First-principles data

Zn5SeTe4 (#160) by r2SCAN+D3(BJ)-ATM → formation energy -0.58 eV per atom
Ta3Mo2WB6 (C2) by r²SCAN → formation energy -0.69 eV per atom
Ga2Al2BiSb3 (#5) by PBEsol → formation energy -0.06 eV per atom
NbPt (#129) by PBEsol → formation energy -0.42 eV per atom
PbGe12Si3 (P3m1) by PBEsol → formation energy 0.08 eV per atom
Pb2GeSi2 (#166) by optB86b-vdW (remark: doubtful: it includes the strain energy of another functional's geometry) → formation energy 0.28 eV per atom
B2 PdCu (Pm-3m) by RPA@r2SCAN → formation energy -0.16 eV per atom [experiment: formation enthalpy -25.3 kJ/mol]
Ti4S7Te (#160) by r²SCAN → formation energy -1.42 eV per atom
Cs2NaRhI4Br2 (#12) by r2SCAN+D3(BJ) → formation energy -1.45 eV per atom
Pt4SeS3 (#121) by r2SCAN+rVV10 (remark: doubtful: it includes the strain energy of another functional's geometry) → formation energy -0.50 eV per atom
Pt2CuZn (#123) by LDA → formation energy -0.41 eV per atom
CsMg4SbBi2 (#123) by LDA → formation energy -0.44 eV per atom
Ti5Ni3 (#123) by r²SCAN → formation energy -0.30 eV per atom
Pt2CuAl (P4/mmm) by r2SCAN+rVV10 → formation energy -0.74 eV per atom
InGa3Al2P6 (#8) by PBEsol+D3 (remark: doubtful: it includes the strain energy of another functional's geometry) → formation energy -0.41 eV per atom
Ti5TaSb2 (#115) by HSE06 → formation energy -0.37 eV per atom